At the r²SCAN+rVV10 level, Te2BrCl (#12) shows an average volume per atom of 31.6 Å³/atom.

According to r2SCAN, Pd3Ag2Ga (#65) has an absorption cross section per unit volume of a small sphere in water from 400 to 700 nm of 23 μm²/μm³ and an absorption cross section per unit volume of a small sphere in water from 700 to 1350 nm of 4.8 μm²/μm³.

According to r2SCAN, Y2Pd3CuGa4 (#115) has a CIE L* of 83, a redness (a*) of 2, a b* coordinate in CIELAB colour space of 17 and a colour coordinate C* (CIELAB) of 17.

At the r2SCAN level, Mg3Ir4Ge4 (#71) shows an E_form of -0.40 eV atom⁻¹.

According to r2SCAN, Bi3ScO7 (#20) has an average Bader charge of Bi of 2.13 e, an average Bader charge of Sc of 2.13 e and an average Bader charge of O of -1.22 e.

According to r2SCAN, Y4CoAg3 (#123) has an average Bader charge of Y of 1.54 e, an average Bader charge of Co of -1.59 e and an average Bader charge of Ag of -1.53 e.

At the r²SCAN+rVV10 level, Y4TeS2 (#166) shows a net magnetization of 0.015 T and a spin polarization at the Fermi level of 50 %.

According to r2SCAN, Ti2(PO4)2(SeO4) (#9) has a computed dE_g^dir/d ln V of -0.45 eV and a bulk modulus B of 51.3 GPa.

At the r2SCAN level, MnPd2Au2 (#12) shows a modulus of the Mn atomic spin moment with SO coupling of 4.25 Bohr magnetons.

According to r²SCAN+rVV10, RbIBr (#139) has an I NQCC (absolute value) of 1931 MHz, an I NQR frequency ν_NQR (highest line) of 579 MHz, a Br-site V_zz of 16.2 ×10²¹ V/m², a quadrupole asymmetry parameter for bromine of 0.00, a Br NQCC (absolute value) of 121 MHz and a Br NQR frequency ν_NQR (highest line) of 60.5 MHz.

At the r2SCAN level, titanium diantimonide (#140) shows a bulk modulus B of 94 GPa. In experiments on it, the bulk modulus is 91 GPa (CuAl2-type, resonant ultrasound spectroscopy).

At the r2SCAN level, AgAl3 (#2) shows an optical dielectric constant (real part, 633 nm) of -25 and an imaginary part of the dielectric function at 633 nm of 24.